SrSi2-type BaSi<sub>2</sub>; DFT (PBEsol); lowest optical phonon frequency at Γ (imaginary shown as negative) 54.51 cm-1
K2TlInO4 [P2/m]; r2SCAN meta-GGA; lowest optical phonon frequency at Γ (imaginary shown as negative) 94.63 cm-1; mean clamped-ion dielectric constant 4.064; long-wavelength index of refraction (isotropic average) 2.016
NaTaAs<sub>2</sub> [I-42d, #122]; HSE06 hybrid DFT; lowest optical phonon frequency at Γ (imaginary shown as negative) 39.75 cm-1
anatase TiO2 [I41/amd], -0.8% uniaxial strain along [001]; PET-OMAD-S (machine-learned potential); lowest optical phonon frequency at Γ (imaginary shown as negative) 123.1 cm-1; lattice thermal conductivity at 300 K, averaged over x, y and z 9.253 W/m-K; phonon thermal conductivity κ<sub>ph</sub> in the plane normal to c at 300 K 11.15 W/m-K; κ<sub>L</sub>,c(300 K) 5.449 W/m-K; κ<sub>l</sub>,avg (300 K, no isotope scattering) 9.280 W/m-K [observed: TiO2 (I41/amd): thermal conductivity = 13.9 W/(m K) (film, 345 nm, in the basal plane, 295 K, beam-offset time-domain thermoreflectance), thermal conductivity = 4.3 W/(m K) (film, 345 nm, along c, 295 K, time-domain thermoreflectance); TiO2 (anatase, I41/amd): thermal conductivity = 5.7 W/(m K) (300 nm polycrystalline sputtered film, through-thickness, electrical conductivity below 3 S/m, pulsed light heating thermoreflectance)]
ZrWS<sub>2</sub>Te<sub>2</sub> [P3m1, #156], with the lattice vectors of TiWS<sub>2</sub>Te<sub>2</sub>; r²SCAN+rVV10; lowest optical phonon frequency at Γ (imaginary shown as negative) 24.93 cm-1
TiTaNiAu [P4mm, #99]; SevenNet-l3i5 (machine-learned potential); lowest optical phonon frequency at Γ (imaginary shown as negative) 76.48 cm-1
RbSnP [R3m, #160]; MACE-MPA-0 (machine-learned potential); lowest optical phonon frequency at Γ (imaginary shown as negative) 64.62 cm-1
ScZn<sub>2</sub>NiB [P4/mmm, #123]; DFT (PBEsol); lowest optical phonon frequency at Γ (imaginary shown as negative) -151.9 cm-1
CsAlSe<sub>3</sub> [Cc, #9]; PET-OMAD-S (machine-learned potential); lowest optical phonon frequency at Γ (imaginary shown as negative) 25.01 cm-1
Bi<sub>2</sub>AsN [P4/mmm, #123], with the lattice vectors of Y<sub>2</sub>AsN; HSE06 hybrid DFT; lowest optical phonon frequency at Γ (imaginary shown as negative) -264.2 cm-1
VZn<sub>3</sub>Cu<sub>2</sub> [P4/mmm, #123]; DFT (PBEsol); lowest optical phonon frequency at Γ (imaginary shown as negative) 95.19 cm-1; phonon-induced electrical resistivity parallel to the basal plane at 300 K 9.141 μΩ cm; phonon contribution to the c-axis resistivity at 300 K 17.74 μΩ cm; mean free path l<sub>e</sub> of conduction electrons at 300 K 10.68 nm
LuMoO<sub>4</sub>Cl [P-1, #2]; r2SCAN meta-GGA; lowest optical phonon frequency at Γ (imaginary shown as negative) 62.76 cm-1; mean clamped-ion dielectric constant 3.608; long-wavelength index of refraction (isotropic average) 1.900